Calculated properties

SnSi3 [Pmma], -2% uniaxial strain along [001]; optB86b-vdW; density of states within about 0.2 eV of the Fermi level: 0.110 states/eV per atom
CaNaRb2F6 [Fm-3m], at 12 GPa; DFT-r2SCAN; lowest optical phonon at the zone centre (negative if imaginary): -49.07 cm⁻¹
Nb4Hf [R-3m]; HSE12; bulk modulus: 159 GPa
Li2ClBr [P-4m2]; PET-OMAD-S (machine-learned potential); volume: 22.2 Å³/atom
AlRh2B2 [I4/mmm]; r²SCAN+D3(BJ)-ATM; formation energy: -0.48 eV/atom
Zn6Cu2Ag2LuLa [Imm2], -0.8% biaxial strain in the (010) plane; DFT-HSE06; volume: 17.7 Å³/atom
ZrSSe [P3m1]; HSE06+D3; calculated band gap: 1.33 eV [experiment: ZrSSe (alloy, P-3m1): band gap = 1.32 eV (optical absorption)]
Be3HgS2Te2 [R3m]; optB88-vdW; density of states within about 0.2 eV of the Fermi level: 0.194 states/eV per atom
In2Ga3Sb2As3 [Imm2]; DFT-PBEsol; elastic Debye temperature: 252.7 K
Zn3Mg2O5 [I4/mmm], +2% biaxial strain in the (001) plane; DFT-r2SCAN; mean lattice thermal conductivity at 300 K: 10.15 W/(m K); lattice thermal conductivity across the c axis at 300 K: 10.46 W/(m K); mean lattice thermal conductivity at 300 K with a single isotope of each element: 10.25 W/(m K)
Hg2Cd2SSe3 [P3m1]; Stillinger-Weber (force field); elastic constant C44: 23.33 GPa; Poisson's ratio (Hill average): 0.295; longitudinal speed of sound in a polycrystal: 3.623 km/s; transverse speed of sound in a polycrystal: 1.955 km/s; elastic Debye temperature: 216.1 K
HgNa4P2 [R-3m]; DFT (LDA); formation energy: -0.37 eV/atom
Ga2Ni4TiY [P-6m2]; AM05; density of states within about 0.2 eV of the Fermi level: 0.746 states/eV per atom
RuMn4Ta [F-43m], +2% biaxial strain in the (111) plane; BEEF-vdW; density of states within about 0.2 eV of the Fermi level: 1.103 states/eV per atom; energy relative to the unstrained cell: 14.06 meV/atom; mean in-plane stress, positive in tension: 8.935 GPa
stannite-type InCuZn2S4; r²SCAN+D3(BJ)-ATM (remark: doubtful); mean electronic relative permittivity: 6.552; long-wavelength refractive index (mean over directions): 2.560
Cu4SrBa3Sb4 [C2/m]; HISS (remark: doubtful); calculated band gap: 0.51 eV
IrNbTaV [F-43m]; DFT-r2SCAN (remark: without LO-TO splitting); highest zone-center phonon: 235 cm-1
In2Al2P3Sb [Pmm2]; DFT-r2SCAN; highest zone-centre vibration of the computed cell: 391.5 cm⁻¹; energy of mixing from In4P3Sb and Al4P3Sb in the Pmm2 structure: 16.79 meV/atom
TaIr [P4/mmm], +1.5% uniaxial strain along [100]; DFT-PBEsol; lowest optical phonon at the zone centre (negative if imaginary): 123.6 cm⁻¹
HfAg2Au [I4/mmm], on the lattice of TiAg2Au; DFT-PBEsol; lowest optical phonon at the zone centre (negative if imaginary): 120.6 cm⁻¹
Bi5Ti2O12 [C2/m]; DFT (LDA); volume: 13.8 Å³/atom
AlGaB2P4 [Amm2], -3% biaxial strain in the (001) plane; DFT-PBEsol; volume: 14.9 Å³/atom
Cu2ThK2S4 [C2/m], at 1.5 GPa; DFT-PBEsol (remark: without LO-TO splitting); highest zone-center phonon: 316 cm-1
SnTa3 [P4/mmm]; DFT-r2SCAN; resistivity times mean free path, ρλ (in the basal plane): 13.48 10⁻¹⁶ Ω m²; resistivity times mean free path, ρλ (along c): 9.239 10⁻¹⁶ Ω m²